Crystal, Space group, Functional, Remark, Result, lab value
Co3Rh2Ir4, C2/m, r2SCAN, -, theoretical band gap 0.00 eV, -
Np2ClF6, "Immm, No. 71", r2SCAN+U, -, plasma frequency 0.56 eV; rms Fermi velocity 0.64 ×10⁵ m/s; resistivity times mean free path 109 ×10⁻¹⁶ Ω m²; lowest plasma frequency 0.17 eV; highest plasma frequency 0.93 eV; resistivity times mean free path along best axis 40.0 ×10⁻¹⁶ Ω m², -
HgCdOSe, Pca21, r2SCAN, -, field gradient Vzz (Se) 12.5 ×10²¹ V/m²; field gradient's asymmetry (Se) 0.20, -
RhCoY2C, "P4/mmm, No. 123", r2SCAN, -, volume 17.4 Å³ per atom, -
PuBrCl3, Cmcm, r2SCAN+rVV10, -, energy above hull 59 meV/atom; cohesive energy 3.78 eV/atom; density 4.75 g/cm³; formation energy with spin-orbit coupling -1.974 eV/atom, -
Mn3LiFr2F12, "R-3, No. 148", r2SCAN+U shifted to the HSE06 gap, -, onset of direct absorption at 1 per μm 3.70 eV; theoretical onset above band gap 0.08 eV; onset of direct absorption at 10 per μm 4.24 eV; direct absorption at 589 nm 0.00 per μm; efficiency of an ideal solar cell 0.5 μm thick by direct absorption 0.5 %, -
BiTiZr, "Cmcm, No. 63", r2SCAN, -, permittivity at 633 nm (ε1) 3.2; permittivity at 633 nm (ε2) 20, -
VNi5Zn4, P4/mmm, r2SCAN, -, bulk modulus 180 GPa, -
Ag2SrTeO6, "P2_1/c, No. 14", r2SCAN, -, field gradient Vzz (Ag) -5.57 ×10²¹ V/m²; field gradient's asymmetry (Ag) 0.32; field gradient Vzz (Sr) -9.76 ×10²¹ V/m²; field gradient's asymmetry (Sr) 0.83; quadrupole coupling size (Sr) 72.0 MHz; highest NQR line (Sr) 11.3 MHz, -
Ga8Ni3Ba3, "Immm, No. 71", r2SCAN, -, width of hyperbolic range 0.00 eV; mean interband ε2 from 800 to 2500 nm 30, -
Al2CuPt9, "P4/mmm, No. 123", r2SCAN, -, colour CIELAB (L*) 85; colour CIELAB (a*) -2; colour CIELAB (b*) 1; colour CIELAB (C*) 2, -
chalcopyrite cadmium tin arsenide, -, r2SCAN+rVV10, -, mean Bader basin volume (Cd) 23.4 Å³; mean Bader basin volume (Sn) 25.1 Å³; mean Bader basin volume (As) 31.6 Å³, -
ScMg2Pd9, P4/mmm, r2SCAN, "metallic, and in good metals electrons carry most of the heat", bulk over shear modulus 3.31; longitudinal sound speed 4.67 km/s; transverse sound speed 2.17 km/s; mean sound speed 2.44 km/s; Debye temperature 292 K; minimum lattice thermal conductivity 0.81 W/(m K), -
Ru4Rh2Pt3, C2/m, r2SCAN, -, states at the Fermi level per eV per atom of its element (Ru 4d) 1.03; states at the Fermi level per eV per atom of its element (Rh 4d) 0.97; states at the Fermi level per eV per atom of its element (Pt 5d) 0.70, -
BiBa3As, "P2_1/c, No. 14", r2SCAN+rVV10, -, elastic constant (C46) 2.3 GPa, -
AuCrSc2C, "P4/mmm, No. 123", r2SCAN, -, reflectance (450 nm) 39 %; reflectance (550 nm) 42 %; reflectance (633 nm) 45 %; reflectance (650 nm) 46 %, -
TiTaMoMn, P4mm, r2SCAN, -, theoretical band gap with spin-orbit coupling 0.00 eV, -
C2H8AuClN4S2, "C2/c, No. 15", r2SCAN+rVV10, -, volume 12.0 Å³ per atom, "volume 12.55 Å³/atom (293 K, diffraction)"
V12Rh3Si, Pmmm, r2SCAN, -, interband ε2 (0.5 eV) 114; interband ε2 (0.75 eV) 93; interband ε2 (1 eV) 74; interband ε2 (1.25 eV) 58; interband ε2 (1.5 eV) 50; interband ε2 (2 eV) 40, -
TiTa2Pd, P4mm, r2SCAN, -, volume 16.8 Å³ per atom, -
RuTl6F12, "P-1, No. 2", r2SCAN, -, energy above hull 43 meV/atom; cohesive energy 3.52 eV/atom; density 7.03 g/cm³; formation energy with spin-orbit coupling -1.924 eV/atom, -
ZrCoTlSe3, "P2_1/m, No. 11", r2SCAN+rVV10, -, field gradient Vzz (Tl) 8.44 ×10²¹ V/m²; field gradient's asymmetry (Tl) 0.44; field gradient Vzz (Co) 2.62 ×10²¹ V/m²; field gradient's asymmetry (Co) 0.17; quadrupole coupling size (Co) 26.6 MHz; highest NQR line (Co) 5.68 MHz, -
VMgY2O6, "P2_1/c, No. 14", r2SCAN+U shifted to the HSE06 gap, -, refractive index at 589 nm (at 8° from a) 2.08; refractive index at 589 nm (along b) 2.09; refractive index at 589 nm (nearly perpendicular to the ab plane) 2.15, -
Na2ScPuO6, R-3, r2SCAN, -, volume 12.7 Å³ per atom, -
KAgSn2I6, R3, r2SCAN+rVV10, -, nearest neighbours (Sn–I) 3.03 Å; nearest neighbours (Ag–I) 3.05 Å; nearest neighbours (K–I) 3.39 Å, -
U3ThCs3Se8, "R-3m, No. 166", r2SCAN+rVV10, -, mean Bader charge (Cs) 0.79 e; mean Bader charge (Th) 2.20 e; mean Bader charge (U) 1.85 e; mean Bader charge (Se) -1.26 e, -
MgWO3(TeO3), R3, r2SCAN+SOC, -, valence spin splitting 8 meV; conduction spin splitting 14 meV; conduction spin splitting coefficient α 0.23 eV Å, -
ZnTa, "P4/mmm, No. 123", r2SCAN, -, elastic constant (C11) 185 GPa; elastic constant (C12) 155 GPa; elastic constant (C13) 128 GPa; elastic constant (C33) 227 GPa; elastic constant (C44) 88.0 GPa; elastic constant (C66) 100 GPa, -
iron tetraboride, "P6_3/mmc, No. 194", r2SCAN, -, states at the Fermi level per eV per atom of its element (Fe 3d) 0.96; states at the Fermi level per eV per atom of its element (B 2p) 0.087, -
La5Se5S, "C2/m, No. 12", r2SCAN+rVV10, -, wavelength (dip in reflectance) 670 nm; reflectance (dip in reflectance) 8 %, -
Ba2Zn2O2TeSe, P3m1, r2SCAN, -, gap slope with pressure 45.2 meV/GPa; theoretical gap slope with log volume -2.28 eV; theoretical least direct gap slope with log volume -2.28 eV; hydrostatic bulk modulus 50.4 GPa, -
MnCu6Ga2, C2/m, r2SCAN, -, theoretical band gap 0.00 eV, -